Experiment gives ScVO4 (I41/amd) an optical gap of 3.49 eV (77 K, lowest band of the luminescence excitation spectrum). At the vdW-DF-cx level, zircon-type ScVO4 shows a computed E_g of 2.57 eV.
According to PET-OMAD-S (machine-learned potential), Ba2Bi2S5 [C2/m, no. 12] has a formation energy of -1.14 eV/atom.
At the DFT (PBEsol) level, CaMgSe2 [R3m] shows a volume per atom of 22.8 Å^3/atom.
According to DFT-LDA, AlNiP [P-6m2, no. 187] has a volume per atom of 13.1 Å^3/atom.
At the rVV10 level, ZrSnSe4 [P2/m, no. 10] shows a lowest optical phonon frequency at Γ (imaginary shown as negative) of 27.91 cm-1.
According to DFT (PBEsol), K2Na2TiTe4 [C222] (remark: without LO-TO splitting) has a highest optical phonon frequency at Γ of 285 cm-1.
At the HSE06 hybrid DFT level, A15 Ta3Sn shows a density of states within about 0.4 eV of the Fermi energy of 0.793 states/eV per atom and an ω_max(Γ) of the simulation cell of 212.3 cm-1.
According to SG4, Pd3Ni3Ge2Si [P-62m, no. 189] has a density of states within about 0.2 eV of the Fermi energy of 0.275 states/eV per atom.
According to DFT (PBEsol), In3Al3As2Sb4 [P3m1, no. 156] (using the In3Al3P2Sb4 cell parameters) (remark: without LO-TO splitting) has a highest optical phonon frequency at Γ of 356 cm-1.
As measured, unstrained Au (Fm-3m) has a plasma energy of 9 eV (approximate, Drude plasma energy), a plasma energy of 9 eV and a plasma energy of 9.03 eV (Drude fit by eye to infrared optical constants). At the r2SCAN+rVV10 level, face-centered cubic Au ((111) biaxial strain, ε = +3%) shows a density of states within about 0.2 eV of the Fermi energy of 0.271 states/eV per atom, an average band velocity magnitude at E_F of 14.27 10⁵ m/s, a ħω_p (directional average) of 9.082 eV, an in-plane Drude plasma frequency of 9.013 eV, a Drude plasma frequency for light polarized along c of 9.217 eV and a (ρλ)_avg over directions of 8.588 10⁻¹⁶ Ω m².
At the revTPSS level, CrMo3Ru2 [R-3m, no. 166] shows a computed E_g of 0.00 eV.
At the MACE-MPA-0 (machine-learned potential) level, MnFePtAl [F-43m, no. 216] shows a formation energy of -0.46 eV/atom.
At the r2SCAN meta-GGA level, MgSc2In [Pmmm, no. 47] (remark: without LO-TO splitting) shows a highest optical phonon frequency at Γ of 256 cm-1.
According to DFT-LDA, HfSnS4 [P3m1, no. 156] (uniaxial [1-100] strain of +3%) has a computed E_g of 0.94 eV.
According to r2SCAN meta-GGA, Ca2SnO4 [Pbam, no. 55] ((001) biaxial strain, ε = +3%) has a strain energy per atom of 18.74 meV/atom and a direction-averaged in-plane stress σ_ip (positive for tension) of 7.365 GPa.
At the DFT (PBEsol) level, Lu2S2O6ClF [Pm, no. 6] (remark: doubtful) shows an effective mass of electrons of 1.29 m_0.
At the PET-MAD-S 1.6+D3(BJ) (machine-learned potential) level, GaAl2P2Sb [I-4m2, no. 119] shows an arithmetic mean of the Voigt and Reuss shear moduli of 38.65 GPa, a Young's modulus E in the Hill approximation of 97.95 GPa, an elastic modulus C11 of 123.4 GPa, an elastic modulus C12 of 30.79 GPa, an elastic modulus C13 of 53.59 GPa and an elastic modulus C33 of 108.5 GPa.
According to GLLB-SC, Ba2AlNbO6 [Fm-3m, no. 225] (uniaxial [111] strain of -1.2%) has a computed E_g of 5.33 eV.
Experiment gives unstrained CrO2 (P42/mnm) a highest zone-centre phonon of 682 cm⁻¹ (polarized Raman spectroscopy). According to r2SCAN meta-GGA, CrO2 [Fm-3m, no. 225] (using the WO2 cell parameters) (remark: without LO-TO splitting) has a highest optical phonon frequency at Γ of 508 cm-1.
At the DFT (PBEsol) level, LaLuCu2O4 [P-3m1, no. 164] shows a formation energy of -2.33 eV/atom.
In the lab, RbCaCO3F (P-62m) shows a volume of 15.51 Å³/atom (293 K, diffraction). At the DFT-LDA level, RbCaCO3F [P-6m2, no. 187] shows a volume per atom of 14.0 Å^3/atom.
At the BEEF-vdW level, C3BrN [P2_1/m, no. 11] shows a volume per atom of 22.1 Å^3/atom.
At the HSE06 hybrid DFT level, MgZn3Se3Te [Pmm2, no. 25] (remark: without LO-TO splitting) shows a highest optical phonon frequency at Γ of 316 cm-1.
At the DFT (PBEsol) level, PtCd2 [Fm-3m] (remark: doubtful) shows a density of states within about 0.4 eV of the Fermi energy of 0.340 states/eV per atom.
At the PET-OMat-S (machine-learned potential) level, Mn2AlSi [I4mm] shows a bulk modulus of 156 GPa.
At the HSE06 hybrid DFT level, Fe6Al3VSi2 [Cmmm] (+1.6% uniaxial strain along [001]) (remark: without LO-TO splitting) shows a highest optical phonon frequency at Γ of 418 cm-1.
At the HSE06 hybrid DFT level, BaHfSb2 [R-3m, no. 166] (using the BaHfAs2 cell parameters) shows a density of states within about 0.2 eV of the Fermi energy of 0.165 states/eV per atom and an average band velocity magnitude at E_F of 7.990 10⁵ m/s.
According to DD-r2SCANH, In2AlGaS4 [Cm, no. 8] ((010) biaxial strain, ε = +0.5%) has a computed E_g^dir of 2.335 eV.
According to PET-OMat-S (machine-learned potential), MgZn3S2Te2 [C2] (-0.8% uniaxial strain along [100]) has a strain energy per atom of 0.247 meV/atom and a σ (uniaxial, tension positive) of -0.390 GPa.
According to rVV10, Bi2AsPSe8 [P1, no. 1] has a hole effective mass (harmonic mean over directions) of 0.498 m_0, an arithmetic mean of the Voigt and Reuss shear moduli of 7.38 GPa, a Young's modulus E in the Hill approximation of 20.33 GPa, a Poisson's ratio (Hill) of 0.377 and a polycrystalline longitudinal sound velocity of 2.589 km/s.
At the r2SCAN meta-GGA level, Mn2RuC6P6 [P-31m, no. 162] (remark: not the ground state; doubtful: two programs disagree under PBEsol) shows a unit-cell edge length c of 6.771 angstrom.
According to HSE06 hybrid DFT, Ta2GaGe [R3m, no. 160] has a computed E_g of 0.00 eV.